First-principles data

Compound & Space group & lab value & Method & V/N [Å³/atom] \\
\hline
Rb4BiSbCl12 & R-3m & - & r2SCAN+rVV10 & 29.4 \\
Cu1 O6 V2 & P1̄ & - & r2SCAN+U & 12.3 \\
Ti3Rh4Sn4 & R-3m & - & DFT-r2SCAN & 18.8 \\
Co1 K1 O2 & I4̄2d & Co1 K1 O2 (P4/nmm): volume 14.36 Å³/atom (diffraction) & DFT-PBEsol & 14.1 \\